Within PBEsol, MgO [Fm-3m] is found to have a volume per atom of 9.7 Å3/atom. In the lab, it shows a volume of 9.34 Å³/atom (296 K, diffraction). CsKY2Cd2N4 [I-42m] was studied in PW91, where its volume per atom equals 24.1 Å3/atom. Zn3CdS3Se [Cm] was studied in Stillinger-Weber (force field), where its volume per atom equals 21.8 Å3/atom. Within PBE+D3, cubic K3Bi [Fm-3m] is found to have a volume per atom of 39.9 Å3/atom. Experimentally, K3Bi (P63/mmc) has a volume of 45.17 Å³/atom (diffraction). Within PBE, TaCo<sub>2</sub>Ag [P4/mmm] is found to have a volume per atom of 13.7 Å3/atom. MgZnSi<sub>2</sub>N<sub>4</sub> [P2<sub>1</sub>] was studied in SevenNet-l3i5 (machine-learned potential), where its volume per atom equals 10.7 Å3/atom. Within PBE, CsTlClI [P4mm] is found to have a volume per atom of 48.2 Å3/atom. Within PBE, IrRhZnGe [F-43m] is found to have a volume per atom of 14.1 Å3/atom.